- trigonal selenium, (0001) biaxial strain, ε = +3%: r²SCAN+D3(BJ) calculated smallest direct gap 1.550 eV [measured: unstrained Se (P3221): smallest direct gap = 1.95 eV (at an unstated temperature)]